Simulation summary

Q: What does PET-OMAD-S (machine-learned potential) give for In₃La₂YGa₃ (Amm2)?
A: The V/N is 23.8 Å^3/atom.

Task: estimate the MS-B86bl result for Y3WO7 (C2221).
Answer: density of electronic states g(E) within roughly 0.4 eV on either side of the Fermi level 0.241 states/eV per atom

Q: What does r2SCAN+rVV10 give for Rb₃RhH₆ (Fm3̄m) (remark: doubtful: it includes the strain energy of another functional's geometry)?
A: The ΔEf is -0.41 eV/atom.

Q: What does mBEEF give for the (100) surface of LaBi2Sb2 (Cmcm) (9.0 Å film)?
A: The workfunction is 3.95 eV.

Q: What does PET-OMat-S (machine-learned potential) give for the (100) surface of Sc5AsTe5 (C2/m) (18.1 Å film)?
A: The E_surf is 0.83 J/m^2.

Task: estimate the PET-OMat-S (machine-learned potential) result for zinc at the aluminum position in BaCaCuAl (R3m) (substitution level 1/7).
Answer: substitution energy -0.07 eV

Task: estimate the r²SCAN result for a neutral Bi-on-P antisite in Bi3PS3 (P21/m) (28-atom cell).
Answer: mean outward NN displacement Δr around the defect 0.149 Å and greatest distance moved by any host atom 0.393 Å

Task: estimate the PBEsol result for the RuNiSi (001) surface (Pnma) (d_slab = 10.4 Å).
Answer: workfunction 4.80 eV

Task: estimate the optPBE-vdW result for a 2D form of 1T'-tungsten(IV) telluride (P2₁/m) (3L).
Answer: workfunction 4.68 eV
In experiments on WTe2 (Pmn21), the work function is 4.9 eV ((001) face, laser ARPES).

Task: estimate the PBEsol result for the LaCoC₂ (110) surface (Amm2) (d_slab = 11.8 Å).
Answer: ionization potential 3.09 eV

Q: What does PBEsol give for the Sr₆GeN₂ (010) surface (C2/m) (d_slab = 10.5 Å)?
A: The density of electronic states g(E) within roughly 0.2 eV on either side of the Fermi level is 0.522 states/eV per atom.

Task: estimate the HSE06 result for Li substituting for Ti in corundum-type Ti2O3 (R-3c) (1 in 16) (remark: doubtful: a missing or small moment may come from starting with too little spin, or none).
Answer: substitution energy 0.69 eV

Task: estimate the HSE06 result for Nb₂VO₆ (C2/m).
Answer: V/N 12.5 Å^3/atom

Task: estimate the r²SCAN result for the (101̄1) surface of potassium trifluorostannate(II) (R3̄) (d_slab = 21.4 Å).
Answer: ionization potential 5.12 eV

Task: estimate the HSE06 result for calcium at the barium position (10-fold site) in Ba₂GeBi₂ (C2/m) (substitution level 1/12).
Answer: calculated E_LUMO − E_HOMO 0.063 eV

Task: estimate the r²SCAN result for Sr2Mg2GaSn (P21/m).
Answer: avg. distance from Ga to its 4 NNs 2.881 Å

Q: What does LDA give for AsSe₂ (C2)?
A: The reciprocal of the direction-averaged inverse hole effective mass is 0.507 m₀.

Task: estimate the r²SCAN result for the InAl₂NP₂ (100) surface (I4̄m2) (d_slab = 9.4 Å).
Answer: calculated lowest direct band-gap energy E_dir 0.846 eV

Task: estimate the r²SCAN result for the neutral hydrogen vacancy in Cs₂PdH₂ (Pnnm) (30-atom supercell) (remark: doubtful: the result may have an error that comes from the set-up or the analysis).
Answer: largest on-site spin moment 0.041 Bohr magnetons

Task: estimate the PET-OMat-S (machine-learned potential) result for Ru₄IrRh₃Co₆ (Pm).
Answer: V/N 12.9 Å^3/atom

Q: What does HSE06 give for the (11-20) surface of Al2C (P-3m1) (4.6 Å film) (remark: doubtful: it includes the strain energy of another functional's geometry)?
A: The E_surf is 2.16 J/m^2.

Q: What does HSE06 give for the (110) surface of Nb2Mo3 (P4/mmm) (4.5 Å film)?
A: The calculated band gap Eg is 0.00 eV.

Task: estimate the v2-sregTM result for the PtAl₃ (100) surface (Pnma) (d_slab = 10.2 Å).
Answer: workfunction 4.29 eV

Q: What does HSE06 give for BaThP₂O₈ (C2/c)?
A: The unit-cell parameter a is 12.75 Å, the b-axis length is 5.448 Å and the c is 9.628 Å.

Task: estimate the HSE06 result for the ordered In₀.₂Ga₀.₈As₀.₈Sb₀.₂ (010) surface (Imm2) (d_slab = 8.3 Å).
Answer: calculated band gap Eg 1.32 eV

Q: What does rVV10 give for In₆TeS₂Se₃ (Cm)?
A: The V/N is 30.7 Å^3/atom.

Task: estimate the r2SCAN+rVV10 result for the TiV₂Cr (110) surface (P4/mmm) (d_slab = 4.1 Å).
Answer: E_surf 2.65 J/m^2

Task: estimate the vdW-DF2 result for the neutral iridium vacancy (5-fold site) in ThIr₂Ge₂ (P4/nmm) (40-atom cell, chemical potentials of the pure elements) (remark: doubtful: it includes the strain energy of another functional's geometry).
Answer: formation energy E_f 0.59 eV

Q: What does r²SCAN give for Mo substituting for Al in V3Al (Pm-3n) (12.5% Mo)?
A: The density of electronic states g(E) within roughly 0.4 eV on either side of the Fermi level is 1.207 states/eV per atom, the spin polarization near EF is -7.60 %, the M_tot per cell is 8.538 Bohr magnetons and the largest on-site spin moment is 0.323 Bohr magnetons.

Q: What does PET-MAD-S 1.6 (machine-learned potential) give for the neutral zinc vacancy in SrZn₂P₂ (P3̄m1) (30-atom cell, chemical potentials of the pure elements)?
A: The formation energy E_f is 2.53 eV.

Q: What does PBEsol give for SrRu2IrGa4 (R-3m)?
A: The density of electronic states g(E) within roughly 0.4 eV on either side of the Fermi level is 0.526 states/eV per atom.

Task: estimate the OFR2 result for InBiO₂ (R3̄m).
Answer: density of electronic states g(E) within roughly 0.2 eV on either side of the Fermi level 0.146 states/eV per atom